Computed values

- HfRuN₂ [P-6m2]: PBE D(E) averaged from about 0.2 eV below to about 0.2 eV above EF 0.710 states/eV per atom
- In3GaP4 [P-43m]: HSE06@PBE theoretical energy band gap 1.56 eV [expt.: In0.75Ga0.25P (P63mc): band gap 1.6 eV (nanostructure, 10 K, photoluminescence assigned to band-to-band emission)]
- ordered Ba₁.₅Sr₀.₅ZrO₄ [Amm2], under uniaxial strain of -1.5% in the [001] direction: HSE06@PBE theoretical energy band gap 4.97 eV
- Pb₂HfNbO₆ [P4/mmm], +2.25% equibiaxial strain in (100), other strain components zero: CHGNet 0.3.0 (machine-learned potential) E_strain 14.26 meV atom⁻¹, mean in-plane normal stress in the tension-positive convention 7.111 GPa
- TiVFe₂ [P4/mmm]: rSCAN (remark: doubtful) D(E) averaged from about 0.2 eV below to about 0.2 eV above EF 0.610 states/eV per atom, average electron speed at the Fermi level 3.667 10⁵ m/s, spin polarization around the Fermi energy 49.76 %, maximum site-projected spin moment 1.466 μ_B
- RbLuSe₂ [R-3m], under uniaxial strain of +1.5% in the [0001] direction: SevenNet-0+D3(BJ) (machine-learned potential) cell volume per atom 29.0 Å³/atom [expt.: unstrained RbLuSe2 (R-3m): volume 29.06 Å³/atom (153 K, diffraction)]
- ordered Sn₀.₂₅Si₀.₇₅O₂ [C2/m], [100]–[010] shear strain: +4.5%: PBE mean NN distance 1.805 Å, shortest Si–X distance (X in the first shell) 1.749 Å, maximum first-shell Si–neighbour separation r_max 1.916 Å
- PtCuAl₄ [Cmmm]: PBE D(E) averaged from about 0.2 eV below to about 0.2 eV above EF 0.330 states/eV per atom
- Ag₂HgI₄ [I-4], biaxially strained by +2.4% in the (001) plane: PBEsol strain perpendicular to the (001) plane -3.094 %
- ordered InGa₀.₅Al₀.₅O₃ [R3], uniaxially strained by +2% along [0001], zero transverse strain: mBJ effective mass of electrons 0.32 m_0
- SnSiO4 [F-43m]: PBE cell volume per atom 22.9 Å³/atom
- PbGeSi [Imma]: PBE D(E) averaged from about 0.2 eV below to about 0.2 eV above EF 0.331 states/eV per atom
- InSb: PET-OMAD-S (machine-learned potential) theoretical Vickers hardness (Hv, empirical model) 3.540 GPa, longitudinal wave speed cL in a polycrystal 3.751 km s⁻¹, polycrystalline shear wave velocity 2.032 km s⁻¹, θD from the mean sound velocity 207.2 K [expt.: Vickers hardness 2.2 GPa (sphalerite, 50 g load), longitudinal speed of sound 3.7 km/s, transverse speed of sound 1.91 km/s (293 K), Debye temperature 202 K]
- CoPdAgIn [F-43m], under an applied pressure of 4 GPa: PBE DOS at the Fermi level 1.347 states/eV per atom, average electron speed at the Fermi level 2.188 10⁵ m/s, spin polarization around the Fermi energy -73.75 %, maximum site-projected spin moment 1.538 μ_B
- fluorite-type LuH₂: PBE heat of formation -0.74 eV atom⁻¹ [expt.: formation enthalpy -208 kJ/mol]
- InGa2N3 [P3m1]: LDA single-crystal elastic constant C33 368.9 GPa, single-crystal elastic constant C44 69.00 GPa, ν (Hill average) 0.296, theoretical Vickers hardness (Hv, empirical model) 12.55 GPa, longitudinal wave speed cL in a polycrystal 6.583 km s⁻¹, polycrystalline shear wave velocity 3.544 km s⁻¹
- bcc Fe [Im-3m]: LDA θD from the mean sound velocity 559.1 K [expt.: Debye temperature 453 K (calorimetric, fit to whole heat capacity curve)]
- ordered GeS₀.₅Te₀.₅ [Cm], biaxially strained by -0.75% in the (100) plane: LDA E_strain 0.934 meV atom⁻¹, mean in-plane normal stress in the tension-positive convention -0.845 GPa
- TiO₂ [P4₂/nmc]: MS2 heat of formation -3.02 eV atom⁻¹ [expt.: TiO2 (phase not stated): formation enthalpy -224.6 kcal/mol, or -3.247 eV/atom]
- AgInCuSn [Pm], under an applied pressure of 3 GPa: PBE D(E) averaged from about 0.2 eV below to about 0.2 eV above EF 0.336 states/eV per atom
- Ca₂YCP [P4/mmm]: LDA (remark: doubtful: it includes the strain energy of another functional's geometry) heat of formation -0.48 eV atom⁻¹
- ordered Mg₀.₅Zn₀.₅O [Pmn2₁], biaxially strained by +1% in the (001) plane: rigid-ion Morse (force field) cell volume per atom 11.9 Å³/atom
- CsMgF3 [Pm-3m]: PBE theoretical energy band gap 6.70 eV
- BeAl [P-6m2]: PBE theoretical energy band gap 0.00 eV